First-principles data

HfSnSi2O8 (I-4m2)
functional: PBEsol
compression modulus: 214 GPa

H2ScBr5 (P1)
functional: rVV10
compression modulus: 14 GPa

HfCuSn (P-6m2)
functional: PBEsol
compression modulus: 125 GPa

Be3ZnS2Se2 (R3m)
functional: PET-OMAD-S (machine-learned potential)
compression modulus: 78 GPa

LiCa2NTe (P4/mmm)
functional: PBEsol
compression modulus: 59 GPa

Al7P2As3Sb2 (R3m)
functional: PET-OMAD-S+D3(BJ) (machine-learned potential)
compression modulus: 69 GPa

molybdenum boride MoB2 (P6_3/mmc)
functional: PBEsol
compression modulus: 316 GPa
lab value: MoB2 (R-3m): bulk modulus = 314 GPa (powder, synchrotron XRD in diamond anvil cell to 24.1 GPa)

Ca3Sn2PbTe6 (C2/m)
functional: PBEsol
compression modulus: 44 GPa

LaAuGe2 (R-3m)
functional: HSE12s
compression modulus: 88 GPa

tantalum titanium tungsten carbide Ta2TiWC3 (R3m)
functional: PBEsol
compression modulus: 292 GPa

KGeO6I (P312)
functional: MACE-MPA-0 (machine-learned potential)
compression modulus: 49 GPa

zinc-blende SrO (F-43m)
functional: AFQMC
compression modulus: 65 GPa
lab value: SrO (Fm-3m): bulk modulus = 88 GPa (ultrasonic pulse-echo)